crystal, space group, system, functional, remark, result, lab value
Ba2N, R-3m, "+2.4% biaxial strain in the (0001) plane, other dimensions held", revPBE, -, electronic density of states near the Fermi level (within about 0.2 eV) 0.547 states/eV per atom; mean carrier speed at the Fermi energy 3.007 10⁵ m/s, -
VNbCB, R3m, -, PBEsol, -, electronic density of states near the Fermi level (within about 0.2 eV) 0.472 states/eV per atom; mean carrier speed at the Fermi energy 3.698 10⁵ m/s; G_Hill 170.8 GPa; Young's modulus E in the Hill approximation 425.5 GPa; C11 494.5 GPa; C12 164.1 GPa, -
hexagonal VB2, -, -, r2SCAN, -, "bulk resistivity × MFP, basal plane 7.945 10⁻¹⁶ Ω m²; out-of-plane (c-axis) ρλ product 6.137 10⁻¹⁶ Ω m²", -
CSi2, P3m1, -, GFN1-xTB (tight binding), -, volume 14.3 Å^3/atom, -
Heusler HfNi2Al, Fm-3m, using the HfNi2Ga cell parameters, WC, -, electronic density of states near the Fermi level (within about 0.2 eV) 0.708 states/eV per atom; mean carrier speed at the Fermi energy 3.951 10⁵ m/s; highest spin moment of any atom 0.000 Bohr magnetons, -
CdGeN2, R3m, -, LDA, without LO-TO splitting, top zone-centre optical mode 831 cm^-1, -
B1 LaS, -, -, optB88-vdW, -, volume 25.6 Å^3/atom, volume 25.08 Å³/atom (diffraction)
PbSnSe2, R-3m, on the lattice of PbSnS2, PBEsol, -, "nearest-neighbor distance averaged over all atoms 2.893 Å; ⟨dNN⟩ (Se site, 6-fold coordination) 2.912 Å", -
zincblende ZnO, -, ε_biax = -1% in the (001) plane, PBE0@PBE, -, calculated energy gap 3.17 eV, "unstrained ZnO (zinc blende, F-43m): band gap 3.27 eV"
LaAuGe, P63mc, +0.75% biaxial strain in the (0001) plane, r2SCAN, -, energy difference ΔE with respect to the unstrained lattice 1.198 meV atom⁻¹; average in-plane stress (σxx + σyy)/2 (tensile > 0) 1.245 GPa, -
Hf2Au, I4/mmm, -, RPBE, -, volume 21.0 Å^3/atom, volume 20.19 Å³/atom (diffraction)
CaCdC2O6, R-3, -, PET-OMAD-S (machine-learned potential), -, incompressibility 90 GPa, -
Cu, Fm-3m, -, PBEsol, -, volume 11.3 Å^3/atom, volume 11.81 Å³/atom (diffraction)
Hf2Pd, I4/mmm, -0.5% biaxial strain in the (001) plane, r2SCAN, -, lowest Γ-point phonon frequency excluding acoustic modes (imaginary reported as negative) 112.4 cm^-1, -
Ga, Cmce, -, PET-MAD-S 1.6 (machine-learned potential), without LO-TO splitting, top zone-centre optical mode 246 cm^-1, highest zone-centre phonon 246 cm⁻¹ (Raman scattering)
B2NP, Pmc2_1, -, PBEsol, without LO-TO splitting, top zone-centre optical mode 956 cm^-1, -
PtCu2Al, Fm-3m, -, PBEsol, -, electronic density of states near the Fermi level (within about 0.2 eV) 0.316 states/eV per atom; mean carrier speed at the Fermi energy 10.30 10⁵ m/s, -
Y2C, R-3m, -, PBE, -, electronic density of states near the Fermi level (within about 0.2 eV) 0.919 states/eV per atom; mean carrier speed at the Fermi energy 2.271 10⁵ m/s, -
MgGeN2, P3m1, +1.5% biaxial strain in the (0001) plane, PBEsol, -, unit-cell edge length a 3.257 Å; lattice constant c 5.330 Å; crystallographic density Dx 4.237 g/cm3; nearest-neighbor distance averaged over all atoms 1.887 Å; minimum distance from Mg to its nearest neighbors 2.003 Å; first-shell Mg bond distance (max.) 2.151 Å, "unstrained MgGeN2 (Pna21): density 4.41 g/cm³ (X-ray density, X-ray powder diffraction)"
galena (PbS), Fm-3m, started as Pmmn, r2SCAN, doubtful: it includes the strain energy of another functional's geometry, energy relative to the rock-salt phase -0.66 meV atom⁻¹, -
cubic CaF2, -, ε_biax = +1.5% in the (001) plane, PBE+D3(BJ), -, calculated smallest direct gap 7.418 eV, unstrained CaF2 (Fm-3m): smallest direct gap 12.1 eV (far-UV reflectance)
TaNb, Pm-3m, -, MS2, doubtful: it includes the strain energy of another functional's geometry, enthalpy of mixing ΔH_mix with respect to pure Im-3m niobium and Im-3m tantalum -2.279 meV atom⁻¹, -
half-Heusler HfNiSn, -, at p = 12 GPa, PBEsol, without LO-TO splitting, top zone-centre optical mode 261 cm^-1, -
NaAuTe, P6_3/mmc, -, r2SCAN, -, heat of formation -0.62 eV atom⁻¹, -